[HSE06] RuO2 (P42/mnm), -0.75% biaxial strain in the (001) plane: lowest ω_opt(Γ) (< 0 if imaginary) = 201.1 1/cm
[LDA (VWN)] CsK2LiCl4 (Cmmm) (remark: doubtful): harmonic mean of the directional hole effective masses = 1.669 mₑ
[HSE06] wurtzite MgSe, (0001) in-plane biaxial strain of +2%: theoretical minimum direct band gap = 3.397 eV; vs experiment: unstrained MgSe (zinc blende, F-43m): band gap 4.05 eV (300 K)
[r2SCAN] rhombohedral thallium bismuth sulfide TlBiS2 (No. 160): average volume per atom = 27.6 A^3/atom; vs experiment: TlBiS2 (R-3m): volume 26.59 Å³/atom (295 K, diffraction)